Computed values

Calculations on rhombohedral MgHfO₃ (space group R3c, #161) with PBEsol yield a cell volume per atom of 11.2 A^3/atom.
With r²SCAN+D4, we obtain for chalcopyrite AgAlSe₂ (-2% uniaxial strain along [100]) a cell volume per atom of 24.2 A^3/atom. Experiment gives unstrained AgAlSe2 (I-42d) a volume of 23.83 Å³/atom (diffraction).
Calculations on tetragonal MgIn₂Se₄ (space group P4̄2m, #111) with PET-OMAD-S (machine-learned potential) yield a cell volume per atom of 27.8 A^3/atom.
Calculations on monoclinic CoInSi (space group P2₁/m, #11) (+3% biaxial strain in the (010) plane) with HISS yield a cell volume per atom of 15.3 A^3/atom.
Calculations on Pt3Ag5 (space group R-3m) with HSE06 yield a cell volume per atom of 16.4 A^3/atom.
With r2SCAN, we obtain for full-Heusler ScCo₂Sn (at 10 GPa) a cell volume per atom of 13.9 A^3/atom. Experimentally, ScCo2Sn (Fm-3m) at ambient pressure has a volume of 14.81 Å³/atom (diffraction).
With PET-OMat-S (machine-learned potential), we obtain for tetragonal Sc₂HfCu (space group P4/mmm, #123) a cell volume per atom of 20.2 A^3/atom.
With HISS, we obtain for cubic Rh₃In (space group Pm3̄m, #221) a cell volume per atom of 14.8 A^3/atom.